First-principles data

r²SCAN predicts that half-Heusler TiIrAs (remark: without LO-TO splitting) has a highest optical phonon frequency at Γ of 257 1/cm.

r2SCAN, of the electrons alone predicts that h-BN has a double refraction of 0.472 and an optical refractive index of 1.959. As measured, BN (P63/mmc) has a size of the birefringence of 0.9 (hexagonal layered (hBN), single crystal, at 250 nm, optically negative, imaging spectroscopic ellipsometry) and a refractive index of 1.8 (hexagonal (graphite-like), 300 K, infrared).

r²SCAN predicts that cubic LiCu₂Ge in Fm3̄m, no. 225 has a net magnetic moment μ of 0.00 Bohr magnetons per atom.

r²SCAN predicts that rhombohedral CsThAu₄ in R3̄m, no. 166 has a net magnetic moment μ of 0.00 Bohr magnetons per atom.

HSE06 gives rhombohedral Ra₂PdZrO₆ in R3m, no. 160 a computed E_gap of 3.45 eV.

r2SCAN with independent particles and HSE06's gap gives rhombohedral CsTaF₆ in R3̄, no. 148 (gap: HSE06, wavelength: 589, thickness: 500) a high-frequency dielectric constant ε_∞ in the independent-particle approximation of 2.23.

r2SCAN+rVV10 gives orthorhombic TlCu₂TaS₄ in Ama2, no. 40 a volume of 22.6 Å³/atom. Measurements on TlCu2TaS4 (Ama2) find a volume of 23.07 Å³/atom (diffraction).

r2SCAN+D4 predicts that trigonal PNCl₂ in P3₁21, no. 152 has a crystallographic density D_x of 2.08 g/cm3 and an E_compound − E_competing phases of 20 meV/atom. In experiments on PNCl2 (orthorhombic, Pnma), the density is 1.98 g/cm³.

r2SCAN+rVV10 predicts that rhombohedral ordered PbTe₀.₅S₀.₅ in R3̄m, no. 166 has a formation enthalpy of -0.56 eV atom⁻¹.

r2SCAN+rVV10 predicts that orthorhombic K₂CuAuI₄ in Fmm2, no. 42 has a volume of 36.9 Å³/atom.

an independent-particle absorption spectrum (r2SCAN, shifted to HSE06's gap) gives SrTi(PO4)2 in C2/c a birefringence at 589 nm of 0.079, a refractive index at a wavelength of 589 nm of 1.82 and a computed absorption onset offset E_onset − E_g of 0.05 eV.

r²SCAN gives CaAsS3 in P21/c a volume of 23.5 Å³/atom.

isotropic Eliashberg theory in r2SCAN gives orthorhombic ErMoC₂ in Pnma, no. 62 an isotropic Eliashberg T_c of 3.0 K.

r2SCAN+rVV10 predicts that tetragonal Tl₃Te₄Br in P4/mmm, no. 123 has a formation enthalpy of -0.34 eV atom⁻¹.

r2SCAN+rVV10 predicts that tetragonal ordered In₀.₅Al₀.₅F₂ in P4/mmm, no. 123 has a volume of 13.7 Å³/atom.

HSE06 gives rhombohedral WTeO₆ in R3̄, no. 148 a computed E_g (direct) of 3.85 eV.

HSE06 gives hexagonal LaBN₂ in P6̄, no. 174 a computed E_gap of 1.59 eV.

a learned potential, quasi-harmonic to first order, on a structure that the potential relaxed and DFT didn't gives Al3Ge5Si2As2 in P-4m2 a thermal expansion coefficient along the c axis at 300 K from a machine-learned potential of 3.7 ppm/K.

r²SCAN predicts that tetragonal Y₂CoIn₈ in P4/mmm, no. 123 has a crystallographic density D_x of 7.61 g/cm3, an E_compound − E_competing phases of -2 meV/atom, a cohesion energy of 3.31 eV atom⁻¹ and a density of states at the Fermi energy of 0.37 per eV per atom.

Boltzmann equation in PET-MAD, on a structure that the potential relaxed and DFT didn't predicts that tetragonal LaYO₂Te in P4/nmm, no. 129 (temperature: 300) has an isotropic average of the lattice thermal conductivity κ_l at 300 K from MLP-based BTE calculations of 9.34 W/m-K, a BTE-calculated κ_latt in the direction of easiest heat flow at 300 K (ML interatomic potential) of 12.35 W/m-K, a Boltzmann-transport lattice thermal conductivity κ_l along the poorest-conducting direction at 300 K from a machine-learned force field of 3.32 W/m-K, a κ_ph anisotropy ratio (max/min, 300 K, MLFF + BTE) of 3.72, a direction-averaged LTC in the isotopically pure limit at 300 K (MLP-based phonon BTE) of 9.56 W/m-K and a mean relative phonon linewidth at 300 K (BTE, machine-learning potential) of 1.3 %.

r2SCAN+rVV10 gives trigonal TlBiHg₂Te₄ in P3̄m1, no. 164 a volume of 35.1 Å³/atom.

r2SCAN+rVV10 gives RbNaBr2 in R-3m a net magnetic moment μ of 0.00 Bohr magnetons per atom.

a switching path (energies and Berry phases in r2SCAN+rVV10) gives orthorhombic K₂ZrTe₃ in Cmc2₁, no. 36 a theoretical polarization switching field of 4.5 MV/cm.

r2SCAN+rVV10 with independent particles and HSE06's gap gives monoclinic ZnSe₆ in C2, no. 5 (gap: HSE06, wavelength: 589, thickness: 500) a high-frequency dielectric constant ε_∞ in the independent-particle approximation of 10.86.

r²SCAN predicts that hexagonal BaAlSi in P6̄m2, no. 187 has a computed E_gap of 0.00 eV.

HSE06 gives rhombohedral Ba₂B₃S₆Br in R3̄c, no. 167 a computed E_gap of 4.02 eV.

phonons at Γ and the response to a field (r2SCAN+rVV10) gives orthorhombic RbKPtTe₂ in Imm2, no. 44 (temperature: 300, bands: hse06, carriers: holes, doping: 19) a static relative permittivity supplied to AMSET of 9.5 and an effective polar optical phonon energy of 14 meV.

isotropic Eliashberg theory in r2SCAN gives PdIn2Te3 in R-3m a T_c obtained from the isotropic Eliashberg equations with the r²SCAN functional of 4.7 K.

r²SCAN predicts that BaPtZn2 in Cmcm has a formation enthalpy of -0.60 eV atom⁻¹.

r²SCAN gives hexagonal RbHSe in P6₃mc, no. 186 a net magnetic moment μ of 0.00 Bohr magnetons per atom.

GGA-PBEsol gives LiTi2B2H2 in R-3m (wavelength: 633, thickness: 10) a minimum principal-axis plasma energy ħω_p,min of 2.79 eV, a reflectivity R(λ = 633 nm) of 48 %, a LSPR quality factor −ε′/ε″ (λ = 633 nm) of 0.05, a lightness L* of 71, an a* (+ red, − green) of 5 and a CIE b* of 5.

r2SCAN+rVV10 gives CsK2OI in P63/mmc a formation enthalpy of -1.45 eV atom⁻¹.